First-principles data

- Ba2HfPbO6 (space group P4/mmm), at 8 GPa: PET-OMAD-S (machine-learned potential) average volume per atom 14.3 Å³ per atom
- Co₂Al₂O₅ (space group P6₃/mmc, No. 194): PBE+U average volume per atom 10.5 Å³ per atom
- CaPt₅ (space group P6/mmm, No. 191), (11-20) in-plane biaxial strain of +2%: PET-OMat-S (machine-learned potential) average volume per atom 18.9 Å³ per atom
- TiSiC2 (space group P63mc): PBEsol average volume per atom 11.6 Å³ per atom
- InGaSSe (space group P-6m2, No. 187): PBE+D3(BJ) average volume per atom 25.0 Å³ per atom
- T-La2CuO4 (space group I4/mmm), +2% uniaxial strain along [001]: PBEsol average volume per atom 13.3 Å³ per atom [measured: unstrained La2CuO4 (Cmce): volume 13.58 Å³/atom (diffraction)]
- AgMg2GaSe4 (space group Pmn21), +3.6% biaxial strain in the (010) plane: r2SCAN average volume per atom 26.5 Å³ per atom
- Re₃B (space group Cmcm, No. 63): PET-OMat-S (machine-learned potential) average volume per atom 12.6 Å³ per atom [measured: volume 12.21 Å³/atom (diffraction)]
- BaAg₂Ga (space group R-3m, No. 166): PET-MAD-S 1.6 (machine-learned potential) average volume per atom 26.3 Å³ per atom
- BiSbSe₃ (space group C2/m, No. 12): PET-OMat-S+D3(BJ) (machine-learned potential) average volume per atom 27.4 Å³ per atom
- WRuO4 (space group Cmmm), -1.2% biaxial strain in the (001) plane: PET-MAD-S 1.6 (machine-learned potential) average volume per atom 10.8 Å³ per atom
- PbMg₂SeTe₂ (space group Imm2, No. 44): r2SCAN average volume per atom 35.4 Å³ per atom
- TiO2(B) (space group C2/m), +0.8% biaxial strain in the (001) plane: GFN1-xTB (tight binding) average volume per atom 10.7 Å³ per atom [measured: unstrained TiO2 (P42/mnm): volume 10.41 Å³/atom (diffraction)]
- In2GaYTe6 (space group P-6m2): MACE-MPA-0 (machine-learned potential) average volume per atom 35.7 Å³ per atom
- 10H-silicon carbide (space group P3m1, No. 156), uniaxially strained by +1% along [1-100]: PET-OMAD-S (machine-learned potential) average volume per atom 10.4 Å³ per atom [measured: unstrained SiC (P3m1): volume 10.34 Å³/atom (diffraction)]
- 2H-tungsten diselenide, uniaxially strained by +3% along [11-20]: LDA average volume per atom 19.9 Å³ per atom [measured: unstrained WSe2 (P63/mmc): volume 20.26 Å³/atom (diffraction)]
- KYS₂ (space group R-3m, No. 166), uniaxially strained by +3% along [1-100]: PBE average volume per atom 26.6 Å³ per atom [measured: unstrained KYS2 (R-3m): volume 25.54 Å³/atom (293 K, diffraction)]
- Ca₂SnPbO₆ (space group Fm-3m, No. 225): r2SCAN average volume per atom 13.9 Å³ per atom
- GaBN₂ (space group R3m, No. 160), P = 5 GPa: MS2 average volume per atom 8.6 Å³ per atom
- Li₅VP₂O₉ (space group I4/mcm, No. 140), (100) in-plane biaxial strain of +1%: MACE-MPA-0 (machine-learned potential) average volume per atom 10.5 Å³ per atom
- CeAl₄ (space group I4/mmm, No. 139): PBEsol average volume per atom 19.8 Å³ per atom
- SiGe (space group P63/mmc): GFN1-xTB (tight binding) average volume per atom 18.6 Å³ per atom
- LiCu₂ (space group P-3m1, No. 164): PBE+D3(BJ) average volume per atom 11.6 Å³ per atom
- Nb₃Mo₃PtAl (space group R3, No. 146), uniaxially strained by +1% along [0001]: PBE average volume per atom 16.5 Å³ per atom
- La₂Sb (space group I4/mmm, No. 139), (001) in-plane biaxial strain of -2%: PBE average volume per atom 32.0 Å³ per atom [measured: unstrained La2Sb (I4/mmm): volume 32.32 Å³/atom (diffraction)]
- Ti₃Co₃Si₂Ge (space group P-6, No. 174), (0001) in-plane biaxial strain of +1%: CHGNet 0.3.0 (machine-learned potential) average volume per atom 13.4 Å³ per atom
- ordered Ge₁.₅Si₁.₅N₄ (space group P31c, No. 159): MACE-MPA-0 (machine-learned potential) average volume per atom 11.6 Å³ per atom
- TiAl (titanium aluminide) (space group P-6m2, No. 187), (0001) in-plane biaxial strain of -2%: PBEsol average volume per atom 15.7 Å³ per atom
- Li₄SrSe₂I₂ (space group P4/mmm, No. 123), uniaxially strained by -2% along [110]: RPBE average volume per atom 30.4 Å³ per atom
- h-boron nitride: rev-vdW-DF2 average volume per atom 8.9 Å³ per atom [measured: volume 9.04 Å³/atom (diffraction)]
- Zr₃WMo₂N₆ (space group P3m1, No. 156), P = 15 GPa: r2SCAN average volume per atom 10.7 Å³ per atom
- ZrNb₃C₄ (space group R-3m, No. 166), (0001) in-plane biaxial strain of -1.5%: PBE average volume per atom 11.4 Å³ per atom